First-principles data

Task: estimate the PW91 result for a (100) surface slab of titanium monosilicide (TiSi) (about 7 Å thick).
Answer: vacuum work function 3.6 eV

Task: estimate the DFT (PBEsol) result for a 2D sheet of Ta$_3$Te$_2$S$_4$.
Answer: vacuum work function 4.7 eV

Task: estimate the DFT (PBEsol) result for a (10-10) surface slab of hafnium (Hf) (about 11 Å thick).
Answer: vacuum work function 3.5 eV

Task: estimate the r2SCAN meta-GGA result for the (11-20) face of WC-type niobium nitride (4.4 Å film).
Answer: vacuum work function 3.8 eV
Experiment gives NbN (phase not stated) a work function of 3.92 eV.

Q: What does DFT (PBEsol) give for the (11-20) face of moncheite (platinum ditelluride) (10.1 Å film)?
A: The vacuum work function is 4.8 eV.
In the lab, PtTe2 (1T, P-3m1) shows a work function of 4.65 eV (single crystal, (001) face, ultraviolet photoelectron spectroscopy).

Q: What does DFT (PBEsol) give for the (10-10) face of CuAuSb$_2$ (#164) (11.3 Å film)?
A: The vacuum work function is 4.4 eV.

Task: estimate the DFT (PBEsol) result for the (100) face of Al$_3$NiRu (#107) (10.7 Å film).
Answer: vacuum work function 4.2 eV

Q: What does DFT (PBE) give for the (010) surface of InGaSb2 (Cm) (11.6 Å film)?
A: The vacuum work function is 4.3 eV.

Q: What does r2SCAN+D3(BJ) give for a 2D sheet of ordered SnTe$_{0.5}$S$_{0.5}$Se (#10) (2 layers)?
A: The vacuum work function is 5.5 eV.

Task: estimate the r2SCAN meta-GGA result for the (0001) face of C40 tantalum disilicide (#181) (11.0 Å film).
Answer: vacuum work function 4.2 eV
In the lab, TaSi2 (P6422) shows a work function of 4.75 eV.

Q: What does DFT (PBEsol) give for the (100) face of ordered Hf$_{0.5}$Ti$_{0.5}$Ge$_{0.5}$Si$_{1.5}$ (#5) (4.3 Å film)?
A: The vacuum work function is 4.3 eV.

Q: What does DFT (PBE) give for the (010) surface of In2GaAsSb2 (Imm2) (6.7 Å film)?
A: The vacuum work function is 4.6 eV.